{"compound": "Cd₃BeS₂Se₂", "space_group": "No. 156", "system": "+1% biaxial strain in the (11-20) plane, other dimensions held", "method": "PW91", "theoretical band gap [eV]": 0.82}
{"compound": "SiNb₂N₃", "space_group": "No. 164", "system": "-2.4% biaxial strain in the (0001) plane", "method": "SevenNet-l3i5 (machine-learned potential)", "energy relative to the unstrained cell [meV/atom]": 21.32, "mean in-plane stress, positive in tension [GPa]": -14.33}
{"compound": "NaCl", "system": "+2% uniaxial strain along [001], other dimensions held", "method": "PBEsol", "theoretical band gap [eV]": 4.94, "lab value": "unstrained NaCl (NaCl type, Fm-3m): band gap = 8.5 eV"}
{"compound": "ZrNbO4", "space_group": "P4/mmm", "system": "+1.6% uniaxial strain along [001]", "method": "PBE", "lattice constant a [Å]": 3.576, "lattice constant c [Å]": 5.109, "density [g/cm³]": 6.305, "mean distance to the nearest neighbour [Å]": 2.188, "shortest distance from O to its first shell of neighbours [Å]": 2.183, "longest distance from O to its first shell of neighbours [Å]": 2.605}
{"compound": "Ga₂MgH₈", "space_group": "No. 164", "method": "rev-vdW-DF2", "remark": "without LO-TO splitting", "top optical phonon [cm⁻¹]": 2020}
{"compound": "OsSi", "space_group": "No. 194", "system": "started as wurtzite", "method": "LDA", "energy relative to the P213 structure [meV/atom]": 917.4}
{"compound": "ordered In₀.₂₅Ga₀.₇₅As", "space_group": "No. 115", "method": "PBEsol", "volume [Å³ per atom]": 24.0}
{"compound": "Ru", "system": "at 16 GPa", "method": "PBEsol", "volume [Å³ per atom]": 12.8, "lab value": "Ru (P63/mmc) at ambient pressure: volume = 13.55 Å³/atom (diffraction)"}
{"compound": "ordered K₁.₅Li₁.₅Bi", "space_group": "No. 187", "method": "PBEsol", "remark": "doubtful: the gap is so narrow that the bands may be inverted", "hole mass (harmonic mean over directions) [m_e]": 0.172}
{"compound": "ordered Hf₀.₅Zr₀.₂₅Ti₀.₂₅O₂", "space_group": "No. 25", "system": "+1.5% uniaxial strain along [100]", "method": "PET-OMAD-S (machine-learned potential)", "energy relative to the unstrained cell [meV/atom]": 2.139, "uniaxial stress, positive in tension [GPa]": 3.586}
{"compound": "AlMoWNi", "space_group": "No. 216", "method": "EAM (force field)", "remark": "without LO-TO splitting", "top optical phonon [cm⁻¹]": 280}
{"compound": "SnWS₄", "space_group": "No. 187", "system": "-1.2% biaxial strain in the (0001) plane", "method": "PBE+D3(BJ)", "lattice constant a [Å]": 3.321, "lattice constant c [Å]": 12.02, "density [g/cm³]": 6.230, "mean distance to the nearest neighbour [Å]": 2.488, "shortest distance from S to its first shell of neighbours [Å]": 2.446, "longest distance from S to its first shell of neighbours [Å]": 2.531}